Na2PtO2 (Immm): theory against experiment

### Volume
| source | value | notes |
|---|---|---|
| DFT-r2SCAN | 13.52 Å³/atom | calculated |
| PET-OMAD-S (machine-learned potential) | 13.63 Å³/atom | calculated |
| rev-vdW-DF2 | 13.82 Å³/atom | calculated |
| DFT-PBEsol | 13.61 Å³/atom | calculated |
| r2SCAN+rVV10 | 13.32 Å³/atom | calculated |
| DFT (LDA) | 12.93 Å³/atom | calculated |
| DFT-PBE | 14.12 Å³/atom | calculated |
| DFT-HSE06 | 13.62 Å³/atom | calculated |
| lab | 13.71 Å³/atom | diffraction |